Relaxed structures from a DFT study of Mn on Ge's site in GeO2 (P42/mnm)

They can include metastable forms and reference structures, such as a clean host or a free molecule. Learned potentials proposed many of the starting structures, and made any amorphous part.

A periodic cell (Ge77MnO156, atomic moments summing to 2.9 μB), relaxed in r2SCAN:
234
Lattice="0 13.235 2.8701 -13.235 0 2.8701 8.8233 4.4117 11.4803" pbc="T T T"
Mn 0.001 0 0
O -5.27 0.859 1.435
O -0.856 0.857 1.434
Ge -2.205 2.206 1.434
O -0.858 5.271 1.435
O -11.892 1.343 2.869
O -7.476 1.347 2.87
O -3.062 1.346 2.87
O 1.347 1.347 2.869
O -10.173 3.063 2.87
O -5.759 3.064 2.87
O -1.346 3.063 2.87
Ge -8.824 4.411 2.87
Ge -4.411 4.412 2.87
Ge -0.001 4.412 2.87
O -7.476 5.759 2.87
O -3.064 5.76 2.87
O 1.347 5.759 2.87
O -5.759 7.476 2.87
O -1.347 7.477 2.87
Ge -4.411 8.824 2.87
Ge 0.001 8.824 2.87
O -3.062 10.173 2.87
O -1.343 11.893 2.871
O -9.683 0.857 4.305
Ge -11.032 2.203 4.302
Ge -6.617 2.206 4.305
Ge -2.206 2.205 4.305
Ge 2.206 2.206 4.305
O -12.378 3.552 4.305
O -7.966 3.552 4.305
O -3.553 3.553 4.305
O 0.858 3.553 4.305
O -9.683 5.269 4.305
O -5.27 5.27 4.305
O -0.859 5.27 4.305
Ge -11.029 6.617 4.305
Ge -6.618 6.618 4.305
Ge -2.205 6.618 4.305
Ge 2.206 6.617 4.305
O -7.965 7.965 4.306
O -3.552 7.966 4.305
O 0.858 7.965 4.305
O -9.682 9.682 4.305
O -5.269 9.683 4.305
O -0.857 9.683 4.305
Ge -6.618 11.029 4.305
Ge -2.203 11.032 4.303
O -3.552 12.378 4.305
O 0.857 12.378 4.305
O -10.173 3.062 5.738
O -5.759 3.065 5.74
O -1.347 3.064 5.74
O 3.065 3.064 5.74
Ge -8.824 4.411 5.74
Ge -4.411 4.412 5.74
Ge 0 4.412 5.74
O -7.476 5.759 5.74
O -3.064 5.76 5.74
O 1.348 5.759 5.74
O -10.171 7.476 5.74
O -5.759 7.476 5.74
O -1.347 7.476 5.74
O 3.064 7.476 5.741
Ge -8.824 8.824 5.741
Ge -4.411 8.824 5.74
Ge 0 8.823 5.74
O -11.886 10.169 5.74
O -7.476 10.171 5.741
O -3.062 10.173 5.739
O 1.346 10.172 5.74
O -10.169 11.886 5.74
O -5.759 11.888 5.74
O -1.347 11.888 5.739
Ge -8.823 13.235 5.74
Ge -4.411 13.235 5.74
Ge 0.001 13.235 5.739
Ge -6.617 2.206 7.175
Ge -2.206 2.206 7.175
O -7.966 3.553 7.175
O -3.553 3.553 7.175
O 0.858 3.553 7.175
O 5.27 3.553 7.176
O -9.682 5.269 7.175
O -5.27 5.27 7.175
O -0.859 5.271 7.175
O 3.554 5.27 7.175
Ge -6.618 6.617 7.175
Ge -2.206 6.618 7.175
Ge 2.206 6.617 7.175
O -7.965 7.965 7.175
O -3.553 7.966 7.175
O 0.859 7.966 7.175
O -9.682 9.682 7.176
O -5.269 9.683 7.175
O -0.858 9.682 7.175
O 3.553 9.682 7.175
Ge -11.029 11.03 7.173
Ge -6.617 11.03 7.176
Ge -2.205 11.029 7.176
Ge 2.205 11.03 7.175
O -7.965 12.377 7.175
O -3.552 12.377 7.175
O 0.858 12.377 7.176
O -5.269 14.094 7.175
O -0.858 14.093 7.175
O -5.759 3.065 8.611
O -1.347 3.065 8.61
O 3.064 3.064 8.611
Ge -8.823 4.412 8.61
Ge -4.411 4.412 8.61
Ge 0 4.412 8.61
Ge 4.411 4.412 8.611
O -7.475 5.759 8.61
O -3.064 5.76 8.61
O 1.347 5.759 8.61
O 5.761 5.758 8.611
O -5.759 7.476 8.61
O -1.347 7.476 8.61
O 3.064 7.476 8.61
Ge -8.823 8.823 8.61
Ge -4.412 8.823 8.61
Ge 0 8.824 8.611
Ge 4.412 8.824 8.61
O -7.476 10.171 8.611
O -3.064 10.171 8.611
O 1.347 10.171 8.61
O -10.172 11.89 8.61
O -5.758 11.888 8.611
O -1.347 11.888 8.611
O 3.064 11.888 8.61
Ge -8.823 13.236 8.61
Ge -4.411 13.235 8.611
Ge -0.001 13.235 8.611
Ge 4.411 13.235 8.611
O -7.476 14.583 8.61
O -3.064 14.582 8.61
O 1.348 14.582 8.61
O -3.554 3.554 10.045
O 0.857 3.553 10.045
O -5.269 5.27 10.045
O -0.859 5.27 10.045
O 3.553 5.27 10.046
Ge -6.617 6.617 10.046
Ge -2.206 6.618 10.044
Ge 2.206 6.618 10.045
Ge 6.618 6.617 10.047
O -7.965 7.965 10.046
O -3.554 7.965 10.046
O 0.858 7.965 10.046
O 5.27 7.965 10.044
O -5.27 9.682 10.045
O -0.859 9.681 10.046
O 3.553 9.682 10.046
Ge -6.617 11.03 10.045
Ge -2.206 11.029 10.046
Ge 2.206 11.03 10.046
O -7.965 12.377 10.045
O -3.553 12.377 10.046
O 0.858 12.377 10.046
O 5.271 12.378 10.046
O -9.682 14.094 10.045
O -5.27 14.094 10.046
O -0.859 14.094 10.046
O 3.554 14.094 10.046
Ge 2.206 15.441 10.045
Ge -4.412 4.412 11.482
Ge 0 4.412 11.48
Ge 4.412 4.412 11.481
O -3.064 5.759 11.482
O 1.347 5.759 11.48
O 5.758 5.761 11.481
O -5.758 7.475 11.481
O -1.349 7.475 11.482
O 3.064 7.476 11.48
O 7.474 7.478 11.48
Ge -4.412 8.824 11.481
Ge 0 8.823 11.481
Ge 4.413 8.823 11.48
O -7.476 10.171 11.48
O -3.064 10.171 11.481
O 1.347 10.171 11.481
O 5.759 10.171 11.48
O -5.759 11.888 11.481
O -1.347 11.887 11.481
O 3.065 11.889 11.481
Ge -4.412 13.235 11.481
Ge 0 13.235 11.481
Ge 4.413 13.236 11.481
O -7.476 14.583 11.48
O -3.065 14.583 11.48
O 1.348 14.582 11.481
O 5.761 14.585 11.482
O -5.268 5.269 12.916
O -0.859 5.269 12.915
Ge -2.209 6.615 12.917
Ge 2.206 6.618 12.915
O -3.555 7.964 12.916
O 0.857 7.964 12.916
O 5.271 7.965 12.916
O -5.27 9.683 12.915
O -0.86 9.681 12.916
O 3.554 9.682 12.915
Ge -6.618 11.03 12.916
Ge -2.206 11.029 12.916
Ge 2.207 11.029 12.916
Ge 6.618 11.03 12.915
O -3.553 12.377 12.916
O 0.858 12.377 12.916
O 5.271 12.378 12.916
O -5.27 14.095 12.916
O -0.859 14.094 12.916
O 3.554 14.095 12.916
O 7.967 14.095 12.916
Ge -6.618 15.441 12.915
Ge -2.206 15.441 12.915
Ge 2.206 15.441 12.916
Ge 6.621 15.444 12.918
O 5.271 16.79 12.916
Ge -4.412 8.823 14.35
O -3.065 10.17 14.351
O -5.759 11.888 14.35
O -1.348 11.887 14.351
Ge -4.411 13.236 14.351
Ge 0 13.235 14.351
O -3.065 14.584 14.351
O 1.347 14.582 14.351
O -5.759 16.3 14.352
O -1.349 16.301 14.351
O 3.064 16.3 14.351
O -3.553 12.376 15.786
Ge -2.206 15.441 15.787
O -3.555 16.79 15.785
O 0.858 16.788 15.785

A periodic cell (Ge31MnO64, net moment 3 μB), relaxed in HSE06 with forces of up to 0.14 eV/Å left:
96
Lattice="0 8.8233 -5.7402 8.8233 0 -5.7402 -8.8233 0 -5.7402" pbc="T T T"
O 0.861 7.969 -15.781
O -1.344 7.47 -14.351
Ge -4.403 8.822 -14.35
Ge 0.008 8.822 -14.349
O 0.861 3.555 -12.915
O -0.846 5.265 -12.916
Ge -2.198 6.616 -12.913
Ge 2.213 6.617 -12.916
O -3.549 7.968 -12.916
O 0.862 7.968 -12.914
O 5.274 7.97 -12.915
O -1.346 3.059 -11.48
Ge -4.403 4.41 -11.481
Ge 0.008 4.41 -11.481
O -3.053 5.761 -11.48
O 1.361 5.762 -11.48
O -5.755 7.468 -11.481
O -1.343 7.471 -11.48
O 3.068 7.47 -11.48
Mn -8.815 8.821 -11.48
Ge -4.404 8.822 -11.48
Ge 0.008 8.822 -11.48
O -0.844 0.851 -10.042
Ge -2.197 2.204 -10.045
Ge 2.211 2.201 -10.048
O -3.549 3.556 -10.045
O 0.86 3.555 -10.045
O 5.273 3.557 -10.046
O -5.258 5.265 -10.045
O -0.846 5.265 -10.045
O 3.567 5.264 -10.046
Ge -6.61 6.617 -10.045
Ge -2.198 6.616 -10.047
Ge 2.213 6.618 -10.044
Ge 6.629 6.619 -10.048
O -3.549 7.968 -10.045
O 0.862 7.968 -10.046
O 5.275 7.97 -10.045
O -3.051 1.35 -8.61
O 1.361 1.351 -8.611
O -5.757 3.057 -8.608
O -1.343 3.059 -8.61
O 3.066 3.057 -8.612
Ge -8.815 4.411 -8.61
Ge -4.403 4.411 -8.611
Ge 0.008 4.41 -8.61
Ge 4.42 4.41 -8.609
O -7.464 5.762 -8.61
O -3.049 5.764 -8.608
O 1.359 5.762 -8.61
O 5.774 5.764 -8.612
O -5.756 7.471 -8.61
O -1.344 7.47 -8.61
O 3.068 7.472 -8.61
Ge -4.403 8.822 -8.61
Ge 0.008 8.822 -8.611
O -5.258 0.851 -7.175
O -0.845 0.853 -7.174
O 3.566 0.853 -7.175
Ge -6.612 2.201 -7.172
Ge -2.196 2.203 -7.176
Ge 2.215 2.205 -7.174
Ge 6.627 2.204 -7.176
O -3.55 3.557 -7.174
O 0.862 3.556 -7.175
O 5.274 3.556 -7.176
O -5.257 5.264 -7.174
O -0.844 5.266 -7.176
O 3.566 5.265 -7.176
Ge -2.194 6.62 -7.172
Ge 2.213 6.617 -7.176
O 0.86 7.97 -7.179
Ge 4.421 -0.001 -5.74
O -7.469 1.344 -5.74
O -3.051 1.351 -5.74
O 1.36 1.351 -5.74
O 5.772 1.353 -5.74
O -5.758 3.057 -5.74
O -1.345 3.059 -5.74
O 3.069 3.06 -5.74
Ge -4.403 4.411 -5.74
Ge 0.009 4.411 -5.74
O -3.049 5.764 -5.74
O 1.363 5.761 -5.74
O -1.338 7.476 -5.74
O -5.258 0.851 -4.305
O -0.846 0.853 -4.307
O 3.566 0.853 -4.305
Ge -2.196 2.203 -4.303
Ge 2.214 2.205 -4.307
O 0.862 3.556 -4.305
O -0.844 5.266 -4.305
O -3.052 1.349 -2.87
O 1.361 1.351 -2.869
O -1.342 3.059 -2.87
O -0.844 0.852 -1.438

A periodic cell (Ge31MnO64, charge -1, net moment 4 μB), relaxed in HSE06 with forces of up to 0.12 eV/Å left:
96
Lattice="0 8.8233 -5.7402 8.8233 0 -5.7402 -8.8233 0 -5.7402" pbc="T T T"
O 0.865 7.959 -15.747
O -1.363 7.462 -14.355
O 0.858 3.574 -12.921
O -0.858 5.267 -12.915
Ge -2.204 6.621 -12.918
Ge 2.205 6.618 -12.918
O -3.558 7.967 -12.915
O 0.853 7.971 -12.913
O 5.249 7.966 -12.921
O -1.352 3.058 -11.482
Ge -0.001 4.409 -11.482
O -3.06 5.764 -11.482
O 1.35 5.765 -11.482
O -5.767 7.474 -11.482
O -1.352 7.473 -11.482
O 3.058 7.474 -11.482
Ge 2.224 2.226 -10.059
O -5.27 5.27 -10.05
Ge 6.598 6.6 -10.059
O 0.854 7.969 -10.052
O -0.871 0.871 -9.999
Ge -2.19 2.19 -10.039
O -3.555 3.556 -10.049
O 0.856 3.574 -10.043
O 5.269 3.554 -10.035
O -0.858 5.267 -10.049
O 3.554 5.27 -10.036
Ge -6.635 6.636 -10.041
Ge -2.204 6.621 -10.046
Ge 2.207 6.617 -10.046
O -3.558 7.966 -10.048
O 5.25 7.967 -10.042
Ge -0.003 0.003 -8.62
O -3.071 1.357 -8.605
O 1.362 1.363 -8.615
O -5.76 3.065 -8.616
O -1.356 3.071 -8.605
O 3.063 3.065 -8.608
Ge -4.412 4.413 -8.615
Ge -0.001 4.412 -8.611
Ge 4.412 4.412 -8.608
O -7.471 5.757 -8.608
O -3.064 5.761 -8.616
O 1.355 5.754 -8.618
O 5.759 5.761 -8.608
O -5.757 7.471 -8.607
O -1.363 7.462 -8.609
O 3.07 7.47 -8.618
Ge 0.001 8.822 -8.604
O -5.251 0.858 -7.181
O -0.855 0.856 -7.171
O 3.557 0.859 -7.175
Ge -6.599 2.225 -7.165
Ge -2.208 2.208 -7.176
Ge 2.203 2.205 -7.178
Ge 6.634 2.19 -7.183
O -3.555 3.555 -7.188
O 0.857 3.558 -7.175
O 5.268 3.555 -7.174
O -5.271 5.271 -7.188
O -0.858 5.252 -7.181
O 3.554 5.27 -7.174
Ge -2.225 6.6 -7.164
Ge 2.189 6.635 -7.185
O 0.869 7.954 -7.224
Ge -4.416 0 -5.742
Ge -0.001 0.001 -5.742
Ge 4.415 0.002 -5.742
O -7.385 1.44 -5.742
O -3.06 1.352 -5.74
O 1.351 1.353 -5.742
O 5.766 1.352 -5.742
O -5.718 3.107 -5.742
O -1.351 3.06 -5.741
O 3.059 3.061 -5.741
Ge -4.412 4.413 -5.742
Ge 0 4.417 -5.742
Ge 4.411 4.413 -5.742
O -3.107 5.718 -5.742
O 1.35 5.767 -5.742
O -1.44 7.385 -5.742
O -5.25 0.859 -4.302
O -0.854 0.855 -4.31
O 3.557 0.859 -4.309
Ge -2.207 2.207 -4.305
Ge 2.203 2.204 -4.305
O 0.857 3.558 -4.308
O -0.858 5.251 -4.302
Ge -4.412 0.001 -2.872
Ge 4.411 0.001 -2.872
O -3.068 1.354 -2.876
O 1.361 1.363 -2.868
O -1.353 3.068 -2.876
Ge 0 4.413 -2.871
O -0.866 0.866 -1.477
Mn -0.001 0.001 -0.002

A periodic cell (Ge31MnO64, charge +1), relaxed in HSE06 with forces of up to 0.14 eV/Å left:
96
Lattice="0 8.8233 -5.7402 8.8233 0 -5.7402 -8.8233 0 -5.7402" pbc="T T T"
O 0.845 7.984 -15.822
O -1.338 7.477 -14.359
O 0.858 3.544 -12.911
O -0.843 5.265 -12.917
Ge -2.197 6.617 -12.909
Ge 2.213 6.618 -12.915
O -3.55 7.97 -12.917
O 0.861 7.968 -12.916
O 5.286 7.97 -12.911
O -1.345 3.056 -11.48
Ge -4.403 4.411 -11.48
Ge 0.01 4.415 -11.48
O -3.052 5.761 -11.48
O 1.362 5.761 -11.48
O -5.759 7.47 -11.481
O -1.343 7.472 -11.48
O 3.068 7.47 -11.48
Mn -8.818 8.819 -11.48
Ge 4.415 8.821 -11.48
O -0.829 0.837 -10.083
Ge -2.197 6.617 -10.051
Ge -2.216 2.223 -10.048
Ge 2.217 2.208 -10.035
O 0.858 3.544 -10.049
O -3.554 3.56 -10.043
O 5.272 3.557 -10.048
O -5.253 5.261 -10.044
O -0.843 5.265 -10.043
O 3.568 5.264 -10.049
Ge -6.591 6.598 -10.047
Ge 2.213 6.618 -10.044
Ge 6.621 6.611 -10.034
O -3.55 7.969 -10.043
O 0.862 7.968 -10.044
O 5.286 7.971 -10.049
Ge -4.403 -0.001 -8.61
Ge 0.009 -0.001 -8.598
O -3.042 1.344 -8.615
O 1.355 1.344 -8.617
O -5.758 3.057 -8.613
O -1.339 3.051 -8.615
O 3.065 3.057 -8.608
Ge -8.814 4.41 -8.61
Ge -4.404 4.41 -8.607
Ge 0.009 4.41 -8.61
Ge 4.419 4.41 -8.613
O -7.469 5.771 -8.615
O -3.048 5.764 -8.614
O 1.354 5.771 -8.605
O 5.775 5.764 -8.607
O -5.764 7.477 -8.615
O -1.338 7.477 -8.602
O 3.059 7.478 -8.605
Ge -4.403 8.822 -8.61
O -5.268 0.85 -7.171
O -0.844 0.853 -7.176
O 3.567 0.852 -7.177
Ge -6.606 2.208 -7.185
Ge -2.196 2.203 -7.175
Ge 2.214 2.205 -7.169
Ge 6.607 2.223 -7.173
O -3.551 3.557 -7.172
O 0.86 3.556 -7.177
O 5.27 3.559 -7.177
O -5.255 5.264 -7.172
O -0.842 5.278 -7.172
O 3.57 5.261 -7.177
Ge -2.203 6.611 -7.187
Ge 2.232 6.598 -7.173
O 0.845 7.984 -7.138
Ge -4.399 0 -5.74
Ge 0.008 -0.001 -5.74
O -7.507 1.306 -5.74
O 1.36 1.349 -5.74
O -3.051 1.351 -5.74
O 5.776 1.35 -5.74
O -5.774 3.041 -5.74
O -1.345 3.06 -5.74
O 3.069 3.061 -5.74
Ge -4.404 4.409 -5.74
Ge 0.007 4.406 -5.74
O -3.032 5.78 -5.74
O 1.361 5.765 -5.74
O -1.299 7.516 -5.74
O -5.269 0.85 -4.309
O -0.845 0.853 -4.304
O 3.567 0.852 -4.303
Ge -2.196 2.203 -4.304
Ge 2.214 2.204 -4.311
O 0.86 3.557 -4.303
O -0.842 5.277 -4.309
Ge 0.009 0 -2.883
O -3.042 1.344 -2.865
O 1.355 1.344 -2.862
O -1.338 3.051 -2.865
O -0.828 0.836 -1.397

A periodic cell (Ge31MnO64, charge +1, net moment 4 μB), relaxed in HSE06:
96
Lattice="0 8.8233 -5.7402 8.8233 0 -5.7402 -8.8233 0 -5.7402" pbc="T T T"
O 0.853 7.971 -15.783
O -1.35 7.475 -14.352
O 0.853 3.558 -12.916
O -0.855 5.267 -12.918
Ge -2.207 6.618 -12.915
Ge 2.204 6.619 -12.916
O -3.558 7.97 -12.918
O 0.855 7.969 -12.915
O 5.266 7.971 -12.916
O -1.355 3.063 -11.482
Ge -0.002 4.414 -11.481
O -3.062 5.763 -11.482
O 1.351 5.763 -11.482
O -5.762 7.47 -11.482
O -1.352 7.473 -11.482
O 3.06 7.473 -11.482
O -0.854 0.855 -10.043
Ge -2.209 2.209 -10.047
Ge 2.204 2.205 -10.044
O -3.559 3.559 -10.046
O 0.852 3.557 -10.048
O 5.265 3.559 -10.048
O -5.266 5.266 -10.046
O -0.855 5.268 -10.046
O 3.558 5.266 -10.048
Ge -6.616 6.616 -10.047
Ge -2.207 6.618 -10.048
Ge 2.205 6.619 -10.047
Ge 6.618 6.62 -10.043
O -3.558 7.97 -10.046
O 0.855 7.968 -10.049
O 5.266 7.971 -10.048
Ge -0.001 0.001 -8.607
O -3.059 1.351 -8.612
O 1.35 1.351 -8.612
O -5.765 3.06 -8.613
O -1.351 3.06 -8.612
O 3.058 3.06 -8.61
Ge -4.412 4.412 -8.611
Ge -0.001 4.413 -8.612
Ge 4.411 4.413 -8.612
O -7.474 5.766 -8.612
O -3.06 5.765 -8.613
O 1.35 5.766 -8.611
O 5.763 5.765 -8.61
O -5.766 7.474 -8.612
O -1.351 7.475 -8.611
O 3.058 7.474 -8.611
O -5.267 0.854 -7.176
O -0.856 0.857 -7.174
O 3.557 0.855 -7.178
Ge -6.62 2.205 -7.18
Ge -2.206 2.206 -7.177
Ge 2.206 2.207 -7.175
Ge 6.615 2.209 -7.176
O -3.559 3.559 -7.175
O 0.853 3.558 -7.178
O 5.264 3.559 -7.178
O -5.266 5.266 -7.175
O -0.853 5.268 -7.176
O 3.558 5.266 -7.178
Ge -2.205 6.62 -7.18
Ge 2.208 6.616 -7.176
O 0.853 7.971 -7.181
Ge -4.411 0 -5.742
Ge -0.001 0.001 -5.741
Ge 4.41 0.002 -5.741
O -7.477 1.348 -5.742
O -3.061 1.353 -5.742
O 1.351 1.352 -5.742
O 5.761 1.355 -5.742
O -5.77 3.055 -5.742
O -1.353 3.062 -5.742
O 3.061 3.062 -5.742
Ge -4.412 4.413 -5.742
Ge 0.001 4.411 -5.741
Ge 4.411 4.413 -5.742
O -3.055 5.77 -5.742
O 1.354 5.762 -5.742
O -1.348 7.477 -5.742
O -5.267 0.854 -4.308
O -0.856 0.857 -4.309
O 3.556 0.856 -4.306
Ge -2.206 2.206 -4.307
Ge 2.206 2.207 -4.309
O 0.854 3.558 -4.305
O -0.854 5.268 -4.308
Ge -4.412 0.001 -2.872
Ge 0 0.001 -2.877
Ge 4.411 0.001 -2.872
O -3.059 1.351 -2.871
O 1.349 1.351 -2.871
O -1.351 3.06 -2.871
Ge -0.001 4.413 -2.872
O -0.854 0.855 -1.441
Mn -0.001 0.001 -0.001

A periodic cell (Ge31MnO64, charge -1, net moment 2 μB), relaxed in HSE06 with forces of up to 0.20 eV/Å left:
96
Lattice="0 8.8233 -5.7402 8.8233 0 -5.7402 -8.8233 0 -5.7402" pbc="T T T"
O 0.865 7.958 -15.741
O -1.362 7.463 -14.346
O 0.85 3.559 -12.918
O -0.857 5.265 -12.915
Ge -2.209 6.616 -12.918
Ge 2.203 6.621 -12.916
O -3.56 7.968 -12.915
O 0.852 7.971 -12.91
O 5.264 7.974 -12.918
O -1.355 3.061 -11.482
Ge -0.005 4.404 -11.482
O -3.061 5.763 -11.482
O 1.351 5.761 -11.481
O -5.764 7.47 -11.482
O -1.356 7.469 -11.482
O 3.062 7.472 -11.482
Ge -4.421 8.82 -11.482
Ge 2.197 2.199 -10.059
Ge 6.625 6.626 -10.058
O 0.853 7.971 -10.053
O -0.866 0.867 -10.001
Ge -2.18 2.18 -10.04
O -3.554 3.554 -10.047
O 0.849 3.559 -10.045
O 5.265 3.559 -10.047
O -5.271 5.271 -10.047
O -0.857 5.265 -10.049
O 3.557 5.267 -10.047
Ge -6.644 6.645 -10.04
Ge -2.209 6.616 -10.045
Ge 2.203 6.621 -10.046
O -3.56 7.968 -10.049
O 5.265 7.974 -10.045
Ge -0.001 0.001 -8.628
O -3.074 1.358 -8.601
O 1.361 1.362 -8.606
O 5.749 1.358 -8.622
O -5.764 3.062 -8.606
O -1.358 3.075 -8.601
O 3.059 3.061 -8.617
O 7.466 3.075 -8.622
Ge -4.412 4.413 -8.617
Ge -0.001 4.413 -8.612
Ge 4.411 4.413 -8.607
O -7.466 5.751 -8.601
O -3.061 5.764 -8.607
O 1.357 5.75 -8.622
O 5.763 5.764 -8.617
O -5.751 7.467 -8.601
O -1.362 7.464 -8.617
O 3.073 7.468 -8.622
O -5.265 0.851 -7.178
O -0.853 0.854 -7.17
O 3.559 0.857 -7.175
Ge -6.626 2.199 -7.165
Ge -2.204 2.204 -7.176
Ge 2.208 2.209 -7.178
Ge 6.643 2.18 -7.184
O -3.559 3.559 -7.176
O 0.855 3.56 -7.175
O 5.269 3.554 -7.176
O -5.266 5.267 -7.176
O -0.85 5.266 -7.178
O 3.553 5.271 -7.176
Ge -2.199 6.626 -7.166
Ge 2.179 6.645 -7.184
O 0.865 7.958 -7.223
Ge -0.001 0.001 -5.741
Ge 4.419 0.006 -5.741
O -7.461 1.364 -5.742
O -3.063 1.353 -5.741
O 1.355 1.356 -5.742
O 5.763 1.355 -5.742
O -5.756 3.07 -5.742
O -1.353 3.064 -5.741
O 3.06 3.062 -5.741
Ge -4.412 4.413 -5.742
Ge 0.004 4.421 -5.742
Ge 4.411 4.413 -5.742
O -3.068 5.756 -5.742
O 1.354 5.764 -5.742
O -1.364 7.461 -5.742
O -5.266 0.851 -4.305
O -0.854 0.855 -4.314
O 3.559 0.858 -4.308
Ge -2.204 2.205 -4.306
Ge 2.207 2.209 -4.305
O 0.856 3.56 -4.308
O -0.851 5.266 -4.305
Ge -4.412 0.001 -2.872
Ge -0.001 0.001 -2.855
Ge 4.411 0.001 -2.872
O 1.361 1.362 -2.877
Ge 0 4.413 -2.872
O -0.866 0.867 -1.483
Mn -0.001 0.001 -0.002

A periodic cell (Ge31MnO64, charge +1), relaxed in DD-RSH-CAM with forces of up to 0.17 eV/Å left:
96
Lattice="0 8.8233 -5.7402 8.8233 0 -5.7402 -8.8233 0 -5.7402" pbc="T T T"
O 0.843 7.987 -15.831
O -1.34 7.475 -14.357
Ge -4.403 8.822 -14.351
Ge 0.009 8.822 -14.343
O 0.856 3.547 -12.912
O -0.839 5.262 -12.917
Ge -2.197 6.617 -12.908
Ge 2.213 6.618 -12.916
O -3.553 7.974 -12.917
O 0.858 7.972 -12.919
O 5.282 7.973 -12.912
O -1.35 3.054 -11.481
Ge -4.403 4.411 -11.481
Ge 0.011 4.415 -11.48
O -3.048 5.764 -11.48
O 1.365 5.766 -11.48
O -5.76 7.465 -11.481
O -1.345 7.47 -11.48
O 3.064 7.466 -11.48
Mn -8.817 8.819 -11.48
Ge 4.416 8.82 -11.48
O -0.825 0.833 -10.094
Ge -2.197 6.617 -10.052
Ge -2.22 2.226 -10.049
Ge 2.216 2.206 -10.032
O 0.855 3.547 -10.049
O -3.558 3.564 -10.043
O 5.269 3.561 -10.049
O -5.249 5.257 -10.044
O -0.839 5.262 -10.044
O 3.571 5.26 -10.049
Ge -6.588 6.595 -10.048
Ge 2.213 6.618 -10.043
Ge 6.623 6.613 -10.031
O -3.553 7.973 -10.043
O 0.858 7.972 -10.041
O 5.283 7.973 -10.049
O -3.038 1.348 -8.617
O 1.357 1.346 -8.616
O -1.343 3.047 -8.617
O -5.762 3.053 -8.614
O 3.061 3.053 -8.607
Ge -8.815 4.41 -8.61
Ge -4.404 4.41 -8.606
Ge 0.008 4.41 -8.61
Ge 4.419 4.41 -8.614
O -7.465 5.774 -8.616
O -3.045 5.768 -8.614
O 1.358 5.774 -8.604
O 5.779 5.768 -8.606
O -5.767 7.473 -8.616
O -1.339 7.475 -8.604
O 3.056 7.473 -8.604
Ge -4.403 8.822 -8.61
O -5.266 0.847 -7.172
O -0.84 0.849 -7.18
O 3.57 0.848 -7.177
Ge -6.608 2.206 -7.189
Ge -2.196 2.203 -7.176
Ge 2.214 2.205 -7.168
Ge 6.604 2.226 -7.173
O -3.555 3.561 -7.171
O 0.856 3.559 -7.176
O 5.266 3.564 -7.177
O -5.252 5.26 -7.171
O -0.839 5.275 -7.172
O 3.575 5.257 -7.177
Ge -2.201 6.614 -7.19
Ge 2.236 6.595 -7.172
O 0.842 7.988 -7.127
Ge -4.399 0.001 -5.74
Ge 0.008 -0.001 -5.74
O -7.51 1.303 -5.74
O -3.047 1.355 -5.74
O 1.362 1.351 -5.74
O 5.777 1.356 -5.74
O -5.783 3.032 -5.74
O -1.349 3.056 -5.74
O 3.066 3.057 -5.74
Ge -4.404 4.41 -5.74
Ge 0.006 4.407 -5.74
O -3.024 5.789 -5.74
O 1.367 5.767 -5.74
O -1.295 7.52 -5.74
O -5.266 0.847 -4.308
O -0.841 0.85 -4.301
O 3.57 0.848 -4.304
Ge -2.196 2.203 -4.304
Ge 2.213 2.204 -4.312
O 0.856 3.56 -4.304
O -0.84 5.274 -4.308
Ge 0.008 0 -2.878
O -3.039 1.348 -2.864
O 1.357 1.346 -2.864
O -1.342 3.048 -2.864
O -0.825 0.834 -1.388

A periodic cell (Ge31MnO64, charge +1, net moment 4 μB), relaxed in DD-RSH-CAM with forces of up to 0.13 eV/Å left:
96
Lattice="0 8.8233 -5.7402 8.8233 0 -5.7402 -8.8233 0 -5.7402" pbc="T T T"
O 0.845 7.966 -15.791
O -1.348 7.465 -14.352
Ge 4.413 8.821 -14.344
O 0.87 3.527 -12.904
O -0.832 5.253 -12.918
Ge -2.19 6.624 -12.909
Ge 2.21 6.618 -12.916
O -3.561 7.982 -12.918
O 0.861 7.975 -12.918
O 5.27 7.965 -12.916
O -1.336 3.049 -11.48
Ge -4.397 4.417 -11.48
Ge 0.009 4.416 -11.48
O -3.04 5.773 -11.48
O 1.364 5.759 -11.48
O -5.765 7.479 -11.48
O -1.343 7.471 -11.48
O 3.063 7.463 -11.48
Ge 4.417 8.816 -11.48
O -0.848 0.835 -10.051
O 0.869 3.527 -10.056
Ge -2.19 6.624 -10.051
Ge -2.209 2.209 -10.049
Ge 2.283 2.274 -9.97
O -3.543 3.569 -10.049
O 5.266 3.562 -10.045
O -5.245 5.271 -10.049
O -0.832 5.253 -10.043
O 3.572 5.256 -10.045
Ge -6.605 6.605 -10.049
Ge 2.21 6.618 -10.045
Ge 6.612 6.602 -10.03
O -3.561 7.982 -10.043
O 0.86 7.975 -10.043
O 5.27 7.965 -10.045
Ge 0.011 0.002 -8.61
O -3.058 1.356 -8.609
O 1.379 1.37 -8.614
O -1.346 3.049 -8.614
O -5.733 3.081 -8.647
O 3.091 3.082 -8.573
Ge -4.383 4.431 -8.618
Ge 0.007 4.404 -8.604
Ge 4.441 4.431 -8.603
O -7.457 5.756 -8.609
O -3.045 5.769 -8.62
O 1.367 5.756 -8.611
O 5.779 5.769 -8.6
O -5.765 7.468 -8.614
O -1.349 7.465 -8.609
O 3.058 7.468 -8.606
Ge 4.413 8.82 -8.616
Ge -6.54 2.273 -7.25
O 3.566 0.849 -7.173
O -5.287 0.86 -7.164
O -0.838 0.852 -7.178
Ge -2.196 2.2 -7.176
Ge 2.213 2.204 -7.159
Ge 6.614 2.209 -7.171
O -3.558 3.562 -7.175
O 0.858 3.556 -7.173
O 5.28 3.569 -7.171
O -5.252 5.256 -7.176
O -0.848 5.261 -7.176
O 3.579 5.271 -7.171
Ge -2.212 6.602 -7.19
Ge 2.219 6.605 -7.171
O 0.844 7.966 -7.17
Ge -4.398 0 -5.74
Ge 0.01 0 -5.74
O -7.499 1.315 -5.74
O 5.774 1.349 -5.74
O -3.054 1.354 -5.74
O 1.364 1.354 -5.74
O -5.774 3.04 -5.74
O -1.351 3.053 -5.74
O 3.066 3.057 -5.74
Ge -4.388 4.426 -5.74
Ge 0.002 4.408 -5.74
O -3.047 5.767 -5.74
O 1.359 5.764 -5.74
O -1.364 7.45 -5.74
Mn -0.083 8.731 -5.74
O 3.566 0.848 -4.308
O -5.287 0.86 -4.317
O -0.838 0.851 -4.303
Ge -2.196 2.2 -4.305
Ge 2.213 2.204 -4.321
O 0.858 3.556 -4.307
O -0.848 5.26 -4.305
Ge 0.011 0.002 -2.87
O -3.058 1.357 -2.871
O 1.379 1.37 -2.866
O -1.345 3.049 -2.866
Ge 0.007 4.404 -2.876
O -0.848 0.836 -1.429
